compound	space group	system	theory	remark	result	measured
Hg2STe	P3m1	-	PBEsol	without LO-TO splitting	top optical phonon 237 cm⁻¹	-
CoAgAl	P3m1	+2.4% biaxial strain in the (0001) plane	PBE	-	strain normal to the (0001) plane -1.728 %	-
Ca4PSbO	I4mm	-	PBEsol	-	calculated band gap 1.07 eV	-
ordered Ge0.875Sn0.125	P3m1	-	PBEsol	-	energy of formation 0.04 eV per atom	-
rutile GeO2	-	-	PBE	without LO-TO splitting	top optical phonon 786 cm⁻¹	highest zone-centre phonon = 873 cm⁻¹ (rutile-type, 300 K, micro-Raman spectroscopy)
PbZrNSb	P3m1	-	PBE	-	volume 24.3 Å³ per atom	-
ordered Ga1.5Al0.5O3	Cm	-3.6% axial strain along [010] at fixed cross-section	HSE06@PBE	-	calculated band gap 4.49 eV	Ga1.5Al0.5O3 (alloy, monoclinic beta, C2/m): band gap = 5.15 eV (film, XPS energy loss onset)
chalcopyrite CuAlTe2	-	uniaxial [110] strain of -1.2%	SevenNet-l3i5 (machine-learned potential)	-	lowest optical phonon at the zone centre (negative if imaginary) 57.31 cm⁻¹	-
SbSeBr	Pnma	-	PET-OMat-S+D3(BJ) (machine-learned potential)	-	volume 28.3 Å³ per atom	-
η-Hf3N2	R-3m	+2% axial strain along [0001] at fixed cross-section	PW91	-	calculated band gap 0.00 eV	-
B1 CaS	-	-	GW (G₀W₀@LDA)	-	calculated smallest direct gap 5.106 eV	smallest direct gap = 5.34 eV (NaCl type, single crystal, 2 K, direct gap at X point)
tungsten zirconium molybdenum silicide (W3Zr4MoSi8)	Pm	-	PBEsol	-	density of states within about 0.4 eV of the Fermi level 0.583 states/eV per atom	-
Li5AgO2S	P4/mmm	uniaxial [100] strain of +1.5%	PBE0@PBE	-	calculated band gap 4.22 eV	-
Fe-Co-Ni compound Fe3Co2Ni	P-3m1	-	r2SCAN	-	net moment 2.24 μB per atom	-
GeSiO4	P21	-	HSE06@PBE	-	calculated band gap 6.04 eV	-
MgZnW2O8	P2	-	GW (G₀W₀@PBEsol)	-	calculated band gap 4.68 eV	-
niobium molybdenum sulfide (NbMoS4)	P-6m2	P = 0.5 GPa	GFN1-xTB (tight binding)	-	density of states at the Fermi level 0.877 states/eV per atom	-
MoFeB	Fmmm	+3% biaxial strain in the (001) plane	PBE	-	density of states within about 0.4 eV of the Fermi level 0.677 states/eV per atom; largest spin moment on one atom 2.149 μB; energy relative to the unstrained cell 23.21 meV/atom; mean in-plane stress, positive in tension 10.87 GPa	-
hafnium zirconium titanium oxide (HfZr2TiO8)	P-4m2	P = 4 GPa	PBEsol	-	change in volume -1.988 %	-
cubic ReO3	-	-	r2SCAN	without LO-TO splitting	top optical phonon 689 cm⁻¹	-
lutetium scandium oxide (LuScO3)	C2/m	-	MACE-MPA-0 (machine-learned potential)	-	energy of formation -3.69 eV per atom	-
Sc2InN3	P-3m1	-	optB86b-vdW	-	lowest optical phonon at the zone centre (negative if imaginary) 120.5 cm⁻¹	-
Ir3CuAl12	Pmm2	at 5 GPa	PBE	-	volume 15.0 Å³ per atom	-
SnGeS2	Cm	-	PBEsol	-	energy of formation -0.37 eV per atom	-